Task: estimate the GW (G₀W₀@PBE) result for InAlS3 (Cm).
Answer: theoretical minimum direct band gap 2.766 eV

Task: estimate the HSE06@PBE result for O₃PbSn (Amm2).
Answer: theoretical minimum direct band gap 3.995 eV
Experiment gives O3PbSn (Fd-3m) a band gap of 2.8 eV (powder, UV-vis diffuse reflectance).

Task: estimate the PET-OMat-S (machine-learned potential) result for γ-Si3N4 (Fd-3m) (-0.5% biaxial strain in the (001) plane).
Answer: strain energy Es 0.772 meV/atom and mean in-plane stress (negative in compression) -2.959 GPa

Q: What does MACE-MPA-0 (machine-learned potential) give for CP₂Ta₃ (Amm2) (remark: doubtful: it relaxed to a cell whose proportions differ from the given one's by over 8%)?
A: The formation energy per atom is -0.30 eV per atom.

Task: estimate the DFT (LDA) result for an ultrathin sheet of GaSe (+2% biaxial strain in its plane).
Answer: theoretical VBM–CBM gap 1.68 eV

Q: What does PET-OMAD-S (machine-learned potential) give for Ge₉Pb (Imm2)?
A: The V/N is 24.4 Å^3/atom.

Task: estimate the r²SCAN+rVV10 result for GeSiTi₂ (C2/m) (-2.4% biaxial strain in the (010) plane).
Answer: DOS near EF (about ±0.2 eV) 0.451 states/eV per atom

Q: What does WC+SOC give for Fe (Fm3̄m) (remark: doubtful)?
A: The theoretical VBM–CBM gap is 0.00 eV.
Measurements on Fe (phase not stated) find a band gap of 0 eV (a metal, no gap).